DFT results

formula & symmetry & system & theory & remark & result & experiment \\
\hline
SnSi3 & P1 & - & PBE & - & mean density of states in a window of roughly ±0.4 eV centred on EF 0.128 states/eV per atom & - \\
MgCu2 & Fd-3m & neutral Mg vacancy, 24-atom cell & PBE+D3(BJ) & - & mean density of states in a window of roughly ±0.4 eV centred on EF 0.360 states/eV per atom & - \\
ordered W₀.₂₅Mo₀.₇₅N & #42 & N-site C (next to 5 Mo and 1 W), 1 in 12 & AM05 & - & mean density of states in a window of roughly ±0.4 eV centred on EF 0.500 states/eV per atom & - \\
rock-salt InN & - & N-site C, 1 in 16 & PBEsol & - & mean density of states in a window of roughly ±0.4 eV centred on EF 0.163 states/eV per atom & - \\
Y2NP & R-3m & La substituting for Y, 1 in 14 & PBE & - & mean density of states in a window of roughly ±0.4 eV centred on EF 0.150 states/eV per atom & - \\
Ti3Pb & P63/mmc & under +1.2% of biaxial strain in the (0001) plane & PBE & - & mean density of states in a window of roughly ±0.4 eV centred on EF 1.281 states/eV per atom & - \\
ordered Hf₀.₄Ti₀.₆N & #166 & - & PBEsol & - & mean density of states in a window of roughly ±0.4 eV centred on EF 0.370 states/eV per atom & - \\
MnB₂ & #191 & - & vdW-DF-cx & - & mean density of states in a window of roughly ±0.4 eV centred on EF 0.275 states/eV per atom; maximum atom-resolved spin moment 2.175 μ_B & ordered moment 2.6 μB (powder, for Mn, neutron diffraction) \\
NbTiHfN₃ & #107 & neutral Nb antisite on the Ti site, 30-atom cell & PBE & - & mean density of states in a window of roughly ±0.4 eV centred on EF 0.353 states/eV per atom & - \\
sudovikovite (PtSe₂) & - & Se-site P, 5.56% P & vdW-DF-cx & doubtful: the average over energy may be far from the value at the Fermi level itself, and can even change the other way & mean density of states in a window of roughly ±0.4 eV centred on EF 0.256 states/eV per atom & - \\
SnC & #160 & neutral Sn vacancy defect (site 4 of 4), 32-atom cell & r2SCAN & - & mean density of states in a window of roughly ±0.4 eV centred on EF 0.214 states/eV per atom & - \\
Cd₂Cu₃Co₃N₂ & #115 & Cu-site Mn (site 2 of 2), 16.7% Mn & PBE & - & mean density of states in a window of roughly ±0.4 eV centred on EF 0.629 states/eV per atom; spin polarization P close to the Fermi level -18.21 %; total spin moment ms of the cell 5.048 μ_B & - \\
ordered Ta₀.₂₅Nb₀.₇₅Se₂ & #10 & - & r2SCAN+D3(BJ) & - & mean density of states in a window of roughly ±0.4 eV centred on EF 0.609 states/eV per atom & - \\
Co₄Zr₆GeSi₅ & #8 & - & r2SCAN & - & mean density of states in a window of roughly ±0.4 eV centred on EF 0.699 states/eV per atom & - \\
SrAuSi3 & I4mm & Pd substituting for Au, under +0.75% of biaxial strain in the (001) plane (on the ordered crystal's own axes), 1 in 9 & WC & - & mean density of states in a window of roughly ±0.4 eV centred on EF 0.271 states/eV per atom & - \\
L21 InAu₂Lu & - & In-site Ga, 1 in 8 & WC & - & mean density of states in a window of roughly ±0.4 eV centred on EF 0.372 states/eV per atom & - \\